Computed values

formula; space group; case; functional; remark; result; measured
monoclinic Br4RbTm; C2/c; -; r²SCAN+rVV10; -; calculated density 4.40 g/cm^3; -
orthorhombic CuRu4Ta3; Pmmm; (001) slab; RPA, on RPBE's structures; -; CO adsorption energy E_ads calculated within the random-phase approximation (RPA) -1.76 eV; -
tetragonal Be2MoTa2; P4/mbm; (211) slab; r2SCAN; -; surface energy 3.15 J/m2; -
tetragonal La4N5Ta; I4; -; r2SCAN; -; magnetization M 0.00 Bohr magnetons per atom; -
rhombohedral Al3VZr2; R-3m; (11-20) slab; r2SCAN; -; WF 4.21 eV; -
ScNbO4; C2/c; -; HSE06; -; calculated bandgap energy 4.93 eV; ScNbO4 (monoclinic wolframite-type, P2/c): band gap 4.8 eV (powder, UV-vis diffuse reflectance)
rhombohedral ordered K0.5Li0.5BiS2; R-3m; -; r²SCAN+rVV10; -; magnetization M 0.00 Bohr magnetons per atom; -
rocksalt manganous oxide; -; -; r2SCAN; -; "calculated density 5.48 g/cm^3; E_coh per atom 4.91 eV per atom"; density 5.365 g/cm³ (manganosite, from cell volume), cohesive energy 219 kcal/mol (six-coordinate structure)
triclinic Cu3Nb2O8; P-1; -; r2SCAN; -; K0 118 GPa; -
Mg2V2O7; C2/c; -; r2SCAN; -; enthalpy of formation -2.77 eV per atom; Mg2V2O7 (phase not stated): formation enthalpy -2836 kJ/mol (298 K)
zincblende magnesium selenide; -; temperature: 300, carriers: electrons, doping: 19; r²SCAN's bands with HSE06's correction to the gap (without spin-orbit coupling); -; calculated band gap of the band structure used 3.64 eV; -
tetragonal GaMn7N2; P4/mmm; (001) slab; r2SCAN; -; surface energy 1.29 J/m2; -
tetragonal chromous oxide (CrO); P42/mmc; -; r2SCAN; -; calculated bandgap energy 1.04 eV; -
orthorhombic chromium(III) oxide chloride (CrOCl); Pmmn; -; r²SCAN+rVV10; the magnetic order is undecided; magnetization M 1.00 Bohr magnetons per atom; -
triclinic Bi14O24W; P1; -; G0W0@r²SCAN (with r²SCAN's spin-orbit coupling added); -; "calculated spin-orbit-corrected G0W0 minimum direct gap 3.85 eV; calculated difference between the direct and fundamental band gaps (G0W0+SOC) 0.04 eV"; -
cubic DyMg3; Fm-3m; H at an interstitial site; r2SCAN; 4f moments left out; "Eb of one added H atom 0.21 eV; volume change on inserting one H atom 0.5 Å³; difference in total cell magnetic moment (with minus without one interstitial H atom) 0.00 Bohr magnetons"; -
rhombohedral CsHf2O12Sb3; R-3c; -; r2SCAN; -; enthalpy of formation -2.18 eV per atom; -
rhombohedral Al7Ca2; R-3m; (10-11) slab; r2SCAN; -; surface energy 0.91 J/m2; -
tetragonal As2O2Sr2Zn3; I4/mmm; -; r²SCAN+rVV10; -; "modulus of elasticity in shear 49 GPa; modulus of elasticity in tension 122 GPa"; -
Sr2In3Al; P3m1; neutral In vacancy, In-rich; r2SCAN; -; formation energy E_f 1.83 eV; -
eta-carbide-type Cu2OTi4; -; -; r2SCAN; the magnetic order is undecided; "maximum local moment m_max 0.38 Bohr magnetons; magnetization 0.28 T; abs(P(EF)) 23 %; energy change from FM to the most stable non-FM ordering 4 meV per magnetic atom"; -
monoclinic F2O5Rb12; C2/m; -; r2SCAN; -; magnetization M 0.00 Bohr magnetons per atom; -
monoclinic HgMg16P16Sr7; Cm; -; r²SCANh; -; calculated bandgap energy 1.75 eV; -
Ni2TiSn; Fm-3m; -; PBEsol; -; mean formation energy of a set of vacancies 0.61 eV; -